DFT results

With r2SCAN, we obtain for Sc2ZrZn5 in I4/mmm a volume dependence of the magnetic moment, ∂ln m/∂ln V of 1.36 and a bulk modulus B of 92.9 GPa.
Calculations on the zirconium cobalt silicide ZrCo5Si3 in No. 176 with r2SCAN yield a shortest Co–Si bond length of 2.21 Å and a shortest Zr–Si bond length of 2.80 Å.
Calculations on the palladium vanadium sulfide PdVS2 in No. 72 with r²SCAN+rVV10 yield an E_f of -0.8 eV atom⁻¹.
With r²SCAN+rVV10, we obtain for Tb8CrTe13Cl in No. 36 an atomic volume of 28 A^3/atom. As measured, Tb8CrTe13Cl (Cmc21) has a volume of 28.20 Å³/atom (153 K, diffraction).
Calculations on Sr2GeTe4 in No. 11 with r²SCAN+rVV10 yield an electron DOS mass m_de of 0.57 m₀, an effective density of states in the conduction band at 300 K of 1.1e+19 cm^-3, an energy separation to the next conduction band of 0.10 eV, an effective mass of holes of 0.44 m₀, a m*_DOS,h of 0.59 m₀ and a 300 K effective density of valence-band states N_V of 1.1e+19 cm^-3.
Calculations on the vanadium iron ruthenium germanide VFeRuGe in No. 216 with r2SCAN yield a reflectivity for light of wavelength 450 nm of 55 %, a reflectivity for light of wavelength 550 nm of 53 %, a reflectivity for light of wavelength 633 nm of 56 % and a reflectivity for light of wavelength 650 nm of 57 %.
Calculations on C10H9Mo2N3O8 in No. 2 with r²SCAN+rVV10 yield an elastic constant C44 of 19.5 GPa, an elastic constant C55 of 10.5 GPa, an elastic constant C66 of 7.2 GPa, an elastic constant C14 of 2.6 GPa, an elastic constant C15 of -3.9 GPa and an elastic constant C16 of -2.0 GPa.
With r2SCAN, we obtain for the Hf-Fe-Ga compound Hf3Fe2Ga4 in No. 12 a D(E_F) of 0.39 per eV per atom.
With r2SCAN, we obtain for Pa2O4S in No. 166 a m_n* parallel to the (001) plane of 7.1 m₀ and an electron effective mass along c of 1.8 m₀.
Calculations on Ca2MnPtO6 in C2/m with r²SCAN+U yield a highest spin moment in any atom-centred sphere of 2.68 μ_B.
Calculations on C4H16Ga2MnN4S4 in No. 15 with r²SCAN+rVV10 yield a calculated band gap E_g of 2.5 eV.
Calculations on sylvanite AgAuTe4 with r²SCAN+rVV10 yield a V_zz(Ag) of -6.51 ×10²¹ V/m² and an EFG asymmetry (Ag) of 0.15.